Calculated properties

compound & symmetry & system & theory & remark & ω_max(Γ) [cm⁻¹] & experimental value \\
\hline
rock-salt TiN & Fm-3m & - & rev-vdW-DF2 & without LO-TO splitting & 525 & - \\
B2 cobalt aluminide & - & +2% uniaxial strain along [111] & EAM (force field) & without LO-TO splitting & 377 & - \\
lithium zinc phosphide & F-43m & -1% biaxial strain in the (001) plane & PBEsol & without LO-TO splitting & 390 & unstrained LiZnP (F-43m): highest zone-centre phonon 363 cm⁻¹ (Raman scattering) \\
HfZr2N3 & P-3m1 & - & PET-OMAD-S (machine-learned potential) & without LO-TO splitting & 551 & - \\
RhAl3 & Pm-3m & - & rev-vdW-DF2 & without LO-TO splitting & 346 & - \\
Cu2GeSiO6 & R3 & - & MACE-MPA-0 (machine-learned potential) & without LO-TO splitting & 661 & - \\
gallium arsenide & P63mc & on the lattice of InAs & LDA & without LO-TO splitting & 209 & unstrained GaAs (F-43m): highest zone-centre phonon 267.5 cm⁻¹ (zone-centre TO phonon) \\
Ge5Si & P3m1 & -2% biaxial strain in the (0001) plane & PET-MAD-S 1.6 (machine-learned potential) & without LO-TO splitting & 405 & - \\
ordered In0.5Ga0.5As & P3m1 & +0.8% biaxial strain in the (0001) plane & r²SCAN & without LO-TO splitting & 258 & - \\
cadmium chloride & - & 2D slab, +1% uniaxial strain in its plane, at right angles to a shortest lattice vector & LDA & without LO-TO splitting & 240 & - \\
ordered Si0.5Ge0.5 & P-6m2 & -0.5% biaxial strain in the (10-10) plane & PBE & without LO-TO splitting & 459 & Si0.5Ge0.5 (diamond-type random alloy, Fd-3m): highest zone-centre phonon 490 cm⁻¹ (film, 300 K, Raman scattering) \\
MgZnO2 & P4/mmm & -1.5% biaxial strain in the (001) plane & LDA+U & without LO-TO splitting & 502 & - \\
CaSrGe2O6 & P4/mmm & - & SevenNet-0 (machine-learned potential) & without LO-TO splitting & 695 & - \\
TiNbRu2 & P4/mmm & - & PBEsol & without LO-TO splitting & 297 & - \\
GaB3N2P2 & Imm2 & +0.8% biaxial strain in the (010) plane & MACE-MPA-0+D3(BJ) (machine-learned potential) & doubtful: it relaxed to a cell whose proportions differ from the given one's by over 8%; without LO-TO splitting & 1079 & - \\
AlB2-type tantalum diboride & - & -0.75% biaxial strain in the (0001) plane & PBE & without LO-TO splitting & 825 & - \\